According to PET-OMAD-S (machine-learned potential), Ge₂SiN₄ (R3m) (+4.5% biaxial strain in the (11-20) plane) has a strain energy of 65.86 meV per atom and a mean in-plane stress (negative in compression) of 23.17 GPa.
At the PBE level, fcc tantalum shows a density of electronic states g(E) within roughly 0.2 eV on either side of the Fermi level of 1.221 states/eV per atom, a Fermi velocity averaged over the Fermi surface of 5.567 10⁵ m/s and an energy relative to bcc of 237.8 meV per atom.
At the PBE level, Ce₂SnPbO₆ (R3) (+2% biaxial strain in the (0001) plane) shows a calculated smallest direct gap of 1.532 eV.
At the LDA level, ordered PbS₀.₇₅Se₀.₂₅ (R3̄m) (-0.8% uniaxial strain along [0001]) (remark: without LO-TO splitting) shows an ω_max(Γ) of 234 1/cm.
At the PBE level, NaMgSb (P4/nmm) (-1.2% biaxial strain in the (001) plane) shows a volume of 27.4 Å³/atom. When unstrained NaMgSb (P4/nmm) is measured, the volume is 27.57 Å³/atom (diffraction).
According to r2SCAN, Pb₂BiNbO₆ (Amm2) (-3% biaxial strain in the (010) plane) has a conduction-band effective mass of 0.64 mₑ.
According to vdW-DF2, AlB3N4 (Pmm2) (at 6 GPa) (remark: doubtful) has a harmonic mean of the directional hole effective masses of 1.221 mₑ.
According to rev-vdW-DF2, PbSnO₂ (P4mm) has a calculated VBM–CBM gap of 0.74 eV.